Calculated properties

tetragonal AlN₄Sc₂Y in P4/mmm, #123; GGA-PBEsol (remark: without LO-TO splitting); top optical phonon: 773 cm-1
orthorhombic FeMnNiPt in Pmmm, #47, uniaxial [100] strain of +1.5%; DFT-LDA; density of states within about 0.2 eV of the Fermi level: 1.319 states/eV per atom; spin polarisation near the Fermi level: -5.94 %; largest spin moment on one atom: 2.936 μB
monoclinic CGe₃Si₃Sn in Pm, #6, +2% (001) biaxial strain; r²SCAN; longest distance from Sn to its first shell of neighbours: 2.263 Å; strain normal to the (001) plane: -0.842 %
trigonal Cd₆S₄SeTe in P3m1, #156; PET-MAD-S 1.6 (machine-learned potential); elastic constant C44: 13.14 GPa; Poisson's ratio (Hill average): 0.368; longitudinal speed of sound in a polycrystal: 3.803 km/s; transverse speed of sound in a polycrystal: 1.735 km/s; elastic Debye temperature: 193.2 K
monoclinic NiPdPt₂Si₄ in Pm, #6, -1% (010) biaxial strain; PET-OMat-S (machine-learned potential); energy relative to the unstrained cell: 1.535 meV/atom; mean in-plane stress, positive in tension: -1.714 GPa
cubic NbO₆Rb₂Ta in Fm3̄m, #225; HSE06@PBE; calculated smallest direct gap: 3.566 eV
trigonal HfO₂ in P3̄m1, #164; HSE06@PBE; calculated band gap: 6.30 eV; vs observed: HfO2 (phase not stated): band gap 6.0 eV
orthorhombic AgGeLiO₃ in Pmm2, #25, uniaxial [001] strain of -0.5%; HSE06@PBE; calculated band gap: 1.91 eV
tetragonal S₂Zr in P4₂/nmc, #137; DFT-LDA; volume: 19.7 Å³/atom
rhombohedral Li₂NbO₆Ta in R3, #146, +1.5% (0001) biaxial strain; GGA-PBE; hole mass (harmonic mean over directions): 1.880 m_e; energy relative to the unstrained cell: 4.457 meV/atom; mean in-plane stress, positive in tension: 4.447 GPa
Bi2CoNiO6 in P4mm, +2% uniaxial strain along [001], other dimensions held; rev-vdW-DF2; net moment: 0.14 μB/atom
SnSi2Ge3 in Cc; PET-OMAD-S (machine-learned potential); volume: 23.3 Å³/atom
Ti3VB4 in Pm; GGA-PBEsol; density of states within about 0.2 eV of the Fermi level: 0.493 states/eV per atom
monoclinic BiFeP in P2₁/c, #14; GGA-PBE; net moment: 0.00 μB/atom
BiScO3 in Pnma; GGA-PBEsol; longest distance from Sc to its first shell of neighbours: 2.121 Å
orthorhombic B₂CoW₂ in Immm, #71, at 4 GPa; GGA-PBEsol; volume: 10.0 Å³/atom; vs observed: B2CoW2 (Immm) at ambient pressure: volume 10.26 Å³/atom (diffraction)
hexagonal LaPt₅ in P6/mmm, #191, +3% (0001) biaxial strain; GGA-PBE; density of states within about 0.2 eV of the Fermi level: 0.680 states/eV per atom; energy relative to the unstrained cell: 31.07 meV/atom; mean in-plane stress, positive in tension: 7.764 GPa
gray tin (Sn); AM05 (remark: without LO-TO splitting); top optical phonon: 183 cm-1; vs observed: Sn (diamond cubic (alpha-Sn), Fd-3m): highest zone-centre phonon 198 cm⁻¹ (film, 300 K, Raman spectroscopy)
hexagonal B₂Mn in P6/mmm, #191; r2SCAN+rVV10; volume: 7.9 Å³/atom; vs observed: volume 7.93 Å³/atom (diffraction)
cubic NSc, -2.25% (001) biaxial strain, out-of-plane dimension fixed; GGA-PBE; lowest optical phonon at the zone centre (negative if imaginary): 272.8 cm⁻¹
trigonal CrF₆PbTl in P3̄1c, #163; r²SCAN; net moment: 0.33 μB/atom
monoclinic Ge₂N₈Si₃Sn in Pm, #6, +2.4% (001) biaxial strain; HSE06@PBE; calculated smallest direct gap: 3.957 eV
VSiC2 in R3m; PET-MAD-S 1.6 (machine-learned potential) (remark: without LO-TO splitting); top optical phonon: 772 cm-1
tetragonal NbO₆Sr₂Ti in P4/mmm, #123, uniaxial [001] strain of +0.8%; GGA-PBE; density of states within about 0.2 eV of the Fermi level: 0.205 states/eV per atom; energy relative to the unstrained cell: 0.642 meV/atom; uniaxial stress, positive in tension: 2.194 GPa
rhombohedral In₂O₃, +4.5% shear, axes [11̄00] and [0001]; GGA-PBEsol; energy relative to the unstrained cell: 4.805 meV/atom; shear stress: 2.658 GPa
BaCu2Se2 in I4/mmm; GGA-PBEsol; calculated smallest direct gap: 0.353 eV; vs observed: BaCu2Se2 (Pnma): band gap 1.63 eV (diffuse reflectance)
Ag2CuAl in P4/mmm, at 16 GPa; GGA-PBE; density of states within about 0.2 eV of the Fermi level: 0.272 states/eV per atom
trigonal Hg₃STe₂ in P3m1, #156, uniaxial [0001] strain of +0.75%; GGA-PBEsol; volume: 31.6 Å³/atom
Li2NiAlO4 in C2/m, +0.75% biaxial strain in the (001) plane; GGA-PBE; net moment: 0.12 μB/atom
trigonal Ga₂In₂SSe₃ in P3m1, #156; PBE+D3(BJ); energy of formation: -0.52 eV/atom
hexagonal IrLi in P6̄m2, #187, +6.75% shear, axes [0001] and [112̄0]; revTPSS; density of states within about 0.2 eV of the Fermi level: 0.635 states/eV per atom; energy relative to the unstrained cell: 5.024 meV/atom; shear stress: 1.757 GPa
cubic Na₃PSe₃ in P2₁3, #198; GGA-PBE; mean electron mass: 4.84 m_e